First-principles data

Task: estimate the r2SCAN meta-GGA result for AlPd₄ (space group I4/m).
Answer: density 10.26 g/cm³, mean distance to the nearest neighbour 2.720 Å, lattice constant a 6.112 Å, lattice constant c 3.923 Å and mean distance from the Pd site to its 12 nearest neighbours 2.748 Å

Task: estimate the HSE06 hybrid DFT result for GeSn11 (space group P31m).
Answer: density of states within about 0.4 eV of the Fermi level 0.033 states/eV per atom

Q: What does r2SCAN meta-GGA give for CdPo (space group F4̄3m) (remark: without LO-TO splitting)?
A: The highest zone-center phonon is 119 cm⁻¹.

Q: What does HSE06 hybrid DFT give for Al₂CuIr (space group Cmme)?
A: The calculated band gap is 0.00 eV.

Task: estimate the PET-OMat-S (machine-learned potential) result for Al₆HfZn₂Zr₃ (space group R3m).
Answer: formation energy -0.50 eV per atom

Q: What does DFT (PBEsol) give for Ir5Si3 (space group Cmmm)?
A: The volume is 13.4 Å³ per atom.

Q: What does HSE06 hybrid DFT give for BiBr₆InNa₂ (space group R3)?
A: The volume is 34.9 Å³ per atom.

Q: What does HSE06 hybrid DFT give for As₂CsMg₃SbZn (space group Pmm2)?
A: The calculated band gap is 1.35 eV.

Task: estimate the AM05 result for Ag₃Ni₅ (space group Pmm2).
Answer: density of states within about 0.2 eV of the Fermi level 1.408 states/eV per atom, spin polarisation near the Fermi level -68.36 % and largest spin moment on one atom 0.592 μB

Q: What does DFT (PBEsol) give for SrPt2P2 (space group I4/mmm) (remark: without LO-TO splitting)?
A: The highest zone-center phonon is 308 cm⁻¹.

Q: What does MACE-MPA-0 (machine-learned potential) give for MnFeCo4Ga2 (space group R3m) (+2.4% biaxial strain in the (11-20) plane)?
A: The volume is 12.3 Å³ per atom.

Task: estimate the r2SCAN meta-GGA result for AuInPd₂Sn₄ (space group P3̄m1).
Answer: formation energy -0.28 eV per atom

Task: estimate the r2SCAN meta-GGA result for C₆Si₅Ta (space group P4̄m2).
Answer: density 4.953 g/cm³, mean distance to the nearest neighbour 1.911 Å, lattice constant a 3.124 Å, lattice constant c 13.52 Å and mean distance from the Ta site to its 4 nearest neighbours 2.066 Å

Q: What does rev-vdW-DF2 give for Hf₄Se₈Te₂Zr (space group P3m1) (at 4 GPa)?
A: The density of states within about 0.4 eV of the Fermi level is 0.214 states/eV per atom.

Task: estimate the r2SCAN meta-GGA result for CoNi₄Pd₃ (space group Cmmm).
Answer: density 10.27 g/cm³, mean distance to the nearest neighbour 2.548 Å, lattice constant a 7.141 Å, lattice constant b 7.492 Å, lattice constant c 3.705 Å and mean distance from the Pd site to its 12 nearest neighbours 2.606 Å

Task: estimate the HSE06+D3 result for alpha-Bi₂Te₃.
Answer: volume 34.5 Å³ per atom
As measured, it has a volume of 33.95 Å³/atom (diffraction).